Simulation summary

Sc3GaAl4N8 (space group R-3m), neutral vacant N site (next to 3 Al, 1 Ga and 2 Sc), periodic cell with 32 atoms / PBE / average outward breathing displacement of the defect's nearest neighbours: 0.039 angstrom / largest displacement of a host atom: 0.186 angstrom
CrSiTe3 (space group R-3), sheet, 2 layers / LDA / largest single-site spin moment (m_max): 3.499 μ_B
Pb2SnS2Se (space group Cm) / SevenNet-0 (machine-learned potential) / G_VRH: 12.12 GPa / aggregate Young's modulus Y (VRH): 33.16 GPa / ν (Hill average): 0.368 / longitudinal sound speed in the polycrystalline material: 2.917 km/s / transverse sound velocity vt of the polycrystalline aggregate: 1.333 km/s / Debye temperature from elastic constants: 148.3 K
RuO2(110) slab (space group I4_1/amd), 6.7 Å slab / PBEsol / N(E) within ~0.2 eV of EF: 0.899 states/eV per atom
YSc2Al2N5 (space group C2/m) / PBE / hole effective mass (harmonic mean over directions): 0.419 m_e
ordered W0.125Mo0.875N (space group Pmm2), neutral vacant Mo site (site 1 of 5), vs. pure elements, 32 atoms/cell / PET-MAD-S 1.6 (machine-learned potential) / formation energy E_f: 0.27 eV
P, Sb on a lattice site in a sheet, Sb doping level: 12.5% / HSE06@PBE (remark: doubtful) / ionization potential: 6.40 eV
MoCoSi(110) slab (space group F-43m), 3.9 Å slab / PBEsol / net spin moment: 0.10 Bohr magnetons per atom
ordered Cd0.25Zn0.75Te (space group Pm), Al substituting for Zn (site 3 of 3), Al doping level: 8.33% / r²SCAN / lattice parameter a: 7.205 angstrom / length of lattice vector b: 4.405 angstrom / lattice constant c: 7.699 angstrom / mean dopant–neighbour distance over the 4 closest atoms: 2.671 angstrom / lattice volume change on a per-atom basis: 1.238 %
GaAlPSb (space group R3m), (11-20) surface, 8.3 Å film / r²SCAN / ionization potential: 5.26 eV
AlB2-type VB2 (space group P6/mmm), (11-20) surface, 9.0 Å film / PBE / average nearest-neighbor distance ⟨dNN⟩: 1.901 angstrom / separation of the film's two opposite outermost atomic planes: 7.533 angstrom / minimum interatomic distance: 1.690 angstrom
2H-WTe2, 2D slab, number of layers: 1 / optB86b-vdW / formation energy: 0.04 eV/atom
SnPtS2Se2 (space group C2/m) / SevenNet-0+D3(BJ) (machine-learned potential) / volume per atom: 22.0 Å³/atom
Cs2TiBrICl4 (space group I4mm), (100) surface, 3.7 Å film / r²SCAN / ionization potential: 6.43 eV
MnCrAl2O4Cl4 (space group Fmm2) / LDA / largest single-site spin moment (m_max): 4.016 μ_B
ScAlCTe (space group R3m), neutral interstitial H, vs. pure elements, 28 atoms/cell / TPSS (remark: doubtful: it includes the strain energy of another functional's geometry) / formation energy E_f: -0.12 eV
perovskite KMgF3 (space group Pm-3m), neutral interstitial Li, vs. pure elements, 40 atoms/cell / SevenNet-l3i5 (machine-learned potential) / formation energy E_f: 0.51 eV
TaNbSeSTe2 (space group P3m1), N substituting for S (next to 3 Nb), substitution level 1/6 / r2SCAN+D3(BJ) / lattice parameter a: 3.528 angstrom / lattice constant c: 26.57 angstrom / mean dopant–neighbour distance over the 3 closest atoms: 2.030 angstrom / lattice volume change on a per-atom basis: -0.714 %
monoclinic InSe, 2D slab, number of layers: 1 / r2SCAN+rVV10 / E_vac − E_CBM: 3.64 eV; vs experiment: InSe (layered, R3m): electron affinity 4.45 eV (few layers)
Ta3NbAs4O20 (space group Pm) / PBE / formation energy referenced to the Pnma phases of TaAsO5 and NbAsO5: -0.026 meV/atom
ordered Cd0.25Zn0.75O (space group Pm), Al substituting for Zn (site 2 of 3), at a (001) biaxial strain of -1.5% (ordered structure's axes), site fraction 1/12 / PBE / theoretical largest gap near EF: 0.415 eV / theoretical occupied-unoccupied gap: 0.000 eV; vs experiment: Cd0.25Zn0.75O (alloy, P63mc): band gap 2.46 eV (film, near-band-edge luminescence)
LiAlO2(001) slab (space group P4_12_12), 6.3 Å slab / PBEsol / average nearest-neighbor distance ⟨dNN⟩: 1.737 angstrom / separation of the film's two opposite outermost atomic planes: 4.921 angstrom / minimum interatomic distance: 1.671 angstrom
NaZnAs (space group P4/nmm), (100) surface, 6.2 Å film / PBEsol / surface formation energy: 0.59 J/m^2
BeZn2S2Se(11-20) slab (space group P3m1), 7.5 Å slab / HSE06@PBE / theoretical VBM–CBM gap: 3.67 eV